DFT results

* Sc₁₆Ni₃Pd₅ in R3m: DFT-r2SCAN density 5.08 g/cm³, energy above competing phases -1 meV/atom, cohesive energy 4.66 eV/atom, states at Fermi level 0.88 per eV per atom
* Y₃Fe₃Sc₂O₁₂ garnet, (100) slab: r2SCAN+U (remark: may be polar) surface energy 1.51 J/m²
* Au6PbSn in P4/nmm: DFT-PBEsol net magnetic moment 0.00 μB per atom
* MgGaBO₄ in Imma: DFT-r2SCAN volume 8.3 Å³ per atom
* CaPtAl in Pnma: DFT-r2SCAN shear modulus 34 GPa, Young's modulus 91 GPa
* Zr₃Co₃₉Ga₃₈ in P4/m: DFT-r2SCAN (remark: the magnetic order is undecided) net magnetic moment 0.08 μB per atom
* BaBe(PO₄)F in P2₁/c: DFT-r2SCAN formation energy -3.15 eV per atom
* Ni8RuPt7 in P4/mmm, interstitial H: DFT-r2SCAN change of the cell's net moment with one H atom added -1.01 μB
* Y₂OsIr₃ in R3̄m, (011̄5) slab: DFT-r2SCAN work function 3.81 eV
* Ni₃Pt₂Ga₁₀ in R3̄m, (011̄5) slab, no spin: DFT-r2SCAN work function 4.46 eV
* ordered NiGe₀.₄Si₀.₆ in P2₁/c: DFT-r2SCAN density 6.98 g/cm³, energy above competing phases 31 meV/atom, cohesive energy 4.88 eV/atom, states at Fermi level 0.27 per eV per atom
* Si₂C₂H in P3m1: the study of doping limits (r2SCAN+rVV10, against HSE06's band edges) p-type doping limit above the valence-band top 0.08 eV, n-type doping limit below the conduction-band bottom -1.01 eV
* Mg₃ZrS₄ in P6₃/mmc: DFT-r2SCAN formation energy -1.68 eV per atom
* thenardite-type Ag₂SO₄: DFT-HSE06 formation energy -0.95 eV per atom [experiment: formation enthalpy -715 kJ/mol (orthorhombic, 298 K)]
* Li₄RhH₄ in I4/m: DFT-r2SCAN volume 8.8 Å³ per atom [experiment: volume 9.18 Å³/atom (diffraction)]
* rock salt SrTe: TDDFT on the F centre (PBE0, in an embedded cluster) mean energy of the F centre's absorption band by TDDFT 2.03 eV, photon energy of the lowest part of the F centre's band by TDDFT 2.03 eV, splitting of the F centre's band by TDDFT 0.00 eV
* Mn10AlSi9N20 in P1: DFT-r2SCAN computed band gap 0.38 eV
* CoPt in P6₃/mmc: DFT-r2SCAN largest atomic moment 2.23 μB, magnetisation 1.08 T, size of the spin polarisation at Fermi level 53 %, lead of parallel spins over the best other order 25 meV per magnetic atom [experiment: CoPt (CuAuI type, P4/mmm): ordered moment 1.6 μB (for Co, atomically ordered); CoPt (L1_0, P4/mmm): saturation magnetisation 1.01 T (298 K)]
* Ni₂In₃ in P3̄m1, (112̄0) slab, no spin: DFT-r2SCAN work function 4.48 eV
* GeTa₂O₆ in C2/c: r2SCAN+rVV10 formation energy -2.73 eV per atom
* Ba2La(CO3)3F in P21/m: DFT-r2SCAN electronic permittivity by r2SCAN 2.93
* Nb6SiS14 in P1: DFT-HSE06 computed band gap 0.15 eV
* Sb₈O₁₁ in P3m1: G0W0@r2SCAN (with r2SCAN's spin-orbit coupling added) computed least direct gap by G0W0 with spin-orbit coupling 3.14 eV, computed excess of the least direct gap over the band gap by G0W0 with spin-orbit coupling 0.28 eV
* CsRbBeSiTe₄ in C2, Li-on-Be substitution (LiBe): derived from HSE06, and from the study of a defect (r2SCAN+rVV10, against HSE06's band edges, with one trapped carrier's self-interaction removed) distance of the dopant's acceptor level from the nearer band edge 0.51 eV